Computed values

formula  symmetry  theory  volume V after geometry optimisation with a machine-learned force field [Å3/atom]  MLIP formation energy (MLIP-relaxed structures) [eV atom⁻¹]  formation energy with respect to competing phases, with relaxations and energies from the same ML interatomic potential [meV per atom]  measured
Ca₂Se₄Zr  Pbam  the learned potential PET-MAD, at its own relaxed structure and not DFT's  26.09  -1.956  48  -
ZnSc2O4  R3m  the learned potential PET-MAD, at its own relaxed structure and not DFT's  12.20  -3.144  100  -
Ga₂MnO₆Sr  P-3m1  the learned potential PET-OMATPES, at its own relaxed structure and not DFT's  11.49  -2.228  113  -
CuS  R-3m  the learned potential PET-MAD, at its own relaxed structure and not DFT's  17.32  -0.180  102  CuS (P63/mmc): volume = 16.96 Å³/atom (295 K, diffraction); CuS (covellite, P63/mmc): formation enthalpy = -54.6 kJ/mol (298.15 K)
AsCoSn  P2₁/c  the learned potential PET-OMATPES, at its own relaxed structure and not DFT's  17.76  -0.116  36  -
BaSrCu2S3  C2/m  the learned potential PET-MAD, at its own relaxed structure and not DFT's  23.40  -1.434  89  -
SrHf2O5  Pnma  the learned potential PET-MAD, at its own relaxed structure and not DFT's  13.22  -3.558  163  -
Al₂BaO₅Pd  P2₁2₁2₁  the learned potential PET-MAD, at its own relaxed structure and not DFT's  15.87  -2.582  143  -